DFT results

| Crystal | Space group | Case | Theory | Remark | Result | experiment |
|---|---|---|---|---|---|---|
| rhombohedral erbium vanadium carbide (ErVC2) | R-3m, #166 | - | DFT-PBEsol | - | formation energy -0.3 eV per atom | - |
| rhombohedral TlGaPAs | R3m, #160 | - | PET-OMAD-S (machine-learned potential) | without LO-TO splitting | highest zone-center phonon 327 cm⁻¹ | - |
| SnSb2Te4 | - | sheet | DFT-r2SCAN | - | ionization energy 5.0 eV | - |
| tetragonal ordered Zn2Sn0.5Si0.5O4 | I-4, #82 | - | DFT-PBEsol | - | electron effective mass 0.25 electron masses | - |
| orthorhombic SnBe4SSe4 | Imm2, #44 | - | PET-MAD-S 1.6 (machine-learned potential) | - | lowest optical phonon at the zone centre (negative if imaginary) -25.93 cm⁻¹ | - |
| trigonal Zn3S2Se | P3m1, #156 | P3m1-type order, 33% pairs of dissimilar atoms | DFT-r2SCAN | - | formation energy -0.9 eV per atom | - |
| tetragonal copper gallium sulfide (CuGaS2) | P4/mmm, #123 | keeping the CuGaSe2 lattice | DFT-PBE | - | density of states within about 0.2 eV of the Fermi level 0.466 states/eV per atom; mean Fermi velocity 6.184 10⁵ m/s | - |
| α-quartz SiO2 | - | (0001) in-plane biaxial strain of -1% | HSE06@PBE | - | calculated smallest direct gap 8.030 eV | unstrained SiO2 (P42/mnm): optical gap 8.75 eV (single crystal, 290 K, optical absorption threshold) |
| Ge2ZrHfO6 | Pmm2 | - | DFT-PBEsol | - | calculated smallest direct gap 1.867 eV | - |
| tetragonal zirconium niobium oxide (ZrNbO4) | P-4m2, #115 | (001) in-plane biaxial strain of -1.5% | DFT-r2SCAN | - | lattice constant a 3.522 Å; lattice constant c 5.172 Å; density 6.424 g/cm³; mean distance to the nearest neighbour 2.038 Å; shortest distance from Zr to its first shell of neighbours 2.053 Å; longest distance from Zr to its first shell of neighbours 2.053 Å | - |
| hcp Ru | P63/mmc | at 6 GPa | EAM (force field) | without LO-TO splitting | highest zone-center phonon 311 cm⁻¹ | - |
| rhombohedral ordered MgS0.8Se0.2 | R3m, #160 | - | DFT-PBEsol | - | volume 23 Å³ per atom | - |
| cubic barium scandium niobium selenide (Ba2ScNbSe6) | Fm-3m, #225 | - | DFT-r2SCAN | - | density 5.306 g/cm³; mean distance to the nearest neighbour 2.780 Å; lattice constant a 10.35 Å; mean distance from the Se site to its 2 nearest neighbours 2.588 Å | - |
| Al4Se3S | - | sheet | DFT-PBE | - | ionization energy 5.8 eV | - |
| monoclinic lithium tin vanadium fluoride (LiSnV2F9) | C2/c, #15 | - | PBE+U | - | volume 14 Å³ per atom | - |
| YGe2NbO8 | I-4 | -1% uniaxial strain along [100] | DFT-PBEsol | - | volume 10 Å³ per atom | - |
| tetragonal Ca6N2PAs | P4/mmm, #123 | - | PET-OMat-S (machine-learned potential) | - | shear modulus (Hill average) 53.28 GPa; Young's modulus (Hill average) 124.2 GPa; elastic constant C11 142.9 GPa; elastic constant C12 21.40 GPa; elastic constant C13 21.27 GPa; elastic constant C33 143.3 GPa | - |
| MnFePBr | - | sheet | DFT-PBE | - | magnetic moment 0.9 μB per atom | - |
| tetragonal cadmium lead oxide (CdPbO2) | P4/nmm, #129 | - | HSEsol | - | calculated band gap 2.3 eV | - |
| 1T-PtSe2 | P-3m1, #164 | - | DFT-r2SCAN | - | density of states within about 0.2 eV of the Fermi level 0.130 states/eV per atom | - |
| body-centered tetragonal Li3BN2 | - | - | DFT-PBEsol | - | lowest optical phonon at the zone centre (negative if imaginary) 135.1 cm⁻¹; mean electronic relative permittivity 3.899; long-wavelength refractive index (mean over directions) 1.975; birefringence (extraordinary less ordinary index) -0.019 | - |
| Sc3InAlN5 | Cm | - | r²SCAN+rVV10 | - | electron effective mass 0.46 electron masses | - |
| cubic diamond (C) | - | +4.5% uniaxial deformation along [001] | non-SCC DFTB (tight binding) | - | volume 6 Å³ per atom | unstrained C (Fd-3m): volume 5.67 Å³/atom (diffraction) |
| MoPt2-type VNi2 | - | +3% uniaxial deformation along [100] | MEAM (force field) | - | volume 12 Å³ per atom | unstrained VNi2 (Immm): volume 11.57 Å³/atom (diffraction) |